DFT results

At the G0W0 with the Bethe-Salpeter equation (from r2SCAN) level, alpha-bismuth orthotantalate shows a computed G0W0+BSE optical gap of 4.36 eV, an energy of the lowest-lying direct excitonic state at the G₀W₀+BSE level of 4.41 eV and a computed binding energy of the exciton associated with the optical gap of 0.36 eV. In the lab, BiTaO4 (P-1) shows a band gap of 3.06 eV (powder, UV-vis diffuse reflectance).

At the a search for hops corrected in HSE06 (with a learned potential, which alone relaxed some or all structures) level, orthorhombic lanthanum scandium oxide (#62) (ion: Cu, by: interstitial, directions: 1) shows a HSE06-calculated migration energy E_m of Cu_i along the easiest route of 0.41 eV.